With r²SCAN, we obtain for Nd2Ni2Rh (Cmce) a volume of 19.1 Å³ per atom. With r²SCAN, we obtain for Li₂SrSiSe₄ (I4̄2m, tetragonal) a volume of 23.7 Å³ per atom. Calculations on Tl₂CeCu₂S₄ (C2/m, monoclinic) with HSE yield a volume of 23.1 Å³ per atom. With r²SCAN+rVV10, we obtain for Y₂PbTe (R3̄m, rhombohedral) a volume of 30.2 Å³ per atom. Calculations on MgHgZn2Se4 (I-4) with r²SCAN yield a volume of 25.1 Å³ per atom. Calculations on alpha-LaB₃O₆ with r²SCAN yield a volume of 10.6 Å³ per atom. In experiments on it, the volume is 10.60 Å³/atom (diffraction). Calculations on Zn₃In₂Te₆ (C2, monoclinic) with r²SCAN+U yield a volume of 32.3 Å³ per atom. With r²SCAN+rVV10, we obtain for SrCo₂Ge₂ (I4/mmm, tetragonal) a volume of 17.3 Å³ per atom. With r²SCAN, we obtain for YFeAl₄ (P2₁/m, monoclinic) a volume of 17.4 Å³ per atom. Calculations on InSe₂ (C2/m, monoclinic) with HSE06+D3 yield a volume of 24.9 Å³ per atom. Calculations on Sc₂InS₄ (Fd3̄m, cubic) with r²SCAN yield a volume of 22.6 Å³ per atom. Calculations on La3ZnCrS7 (P63) with r²SCAN yield a volume of 23.2 Å³ per atom. Calculations on Ca₃Ga₂Ge₄O₁₄ (C2, monoclinic) with HSE yield a volume of 12.3 Å³ per atom. With r²SCAN, we obtain for CaMg₃O₄ (Pm3̄m, cubic) a volume of 10.7 Å³ per atom. With HSE06+D3, we obtain for AgAlTe2 (I-42d) a volume of 29.2 Å³ per atom. Experiment gives AgAlTe2 (I-42d) a volume of 29.31 Å³/atom (diffraction). With r²SCAN, we obtain for HfTa₃C₂ (P3̄m1, trigonal) a volume of 14.2 Å³ per atom. With r²SCAN, we obtain for SrGa₃Ge (I4mm, tetragonal) a volume of 21.5 Å³ per atom. Calculations on Ta2Al4C5 (R-3m) with r²SCAN yield a volume of 11.2 Å³ per atom. With r²SCAN, we obtain for Sn₃Te₄ (Cmmm, orthorhombic) a volume of 33.5 Å³ per atom. Calculations on kesterite Cu2ZnSiS4 (I-4) with r²SCAN+rVV10 yield a volume of 17.7 Å³ per atom. In experiments on Cu2ZnSiS4 (Pmn21), the volume is 18.26 Å³/atom (296 K, diffraction). With r²SCAN+rVV10, we obtain for KSn₄Te₅ (C2/m, monoclinic) a volume of 32.6 Å³ per atom. With rev-vdW-DF2, we obtain for PrNdSb (I4/mmm, tetragonal) a volume of 30.7 Å³ per atom. Calculations on In₂BiSe (P2₁/c, monoclinic) with r²SCAN+rVV10 yield a volume of 32.3 Å³ per atom. Calculations on Tl2Te3 (Cc) with r²SCAN yield a volume of 36.6 Å³ per atom. When Tl2Te3 (Cc) is measured, the volume is 32.91 Å³/atom (diffraction). Calculations on NO₃Br (P2₁2₁2₁, orthorhombic) with r²SCAN+D4 yield a volume of 15.8 Å³ per atom. With r²SCAN, we obtain for NaPtGe₂As (I4mm, tetragonal) a volume of 20.0 Å³ per atom. With r²SCAN, we obtain for Pd₄Ag₃ (R3̄m, rhombohedral) a volume of 15.8 Å³ per atom. With r²SCAN, we obtain for YPd₅Al₂ (I4/mmm, tetragonal) a volume of 15.8 Å³ per atom. Calculations on ZrOTe (P4/nmm, tetragonal) with HSE06+D3 yield a volume of 18.4 Å³ per atom. With r²SCAN, we obtain for CuHg2InS4 (I-42m) a volume of 23.5 Å³ per atom. With r²SCAN+rVV10, we obtain for Sr₂Bi₂Te₅ (P3̄m1, trigonal) a volume of 36.0 Å³ per atom. Calculations on YPb₂ (Cmcm, orthorhombic) with r²SCAN yield a volume of 28.5 Å³ per atom. Experimentally, YPb2 (Cmcm) has a volume of 27.77 Å³/atom (diffraction).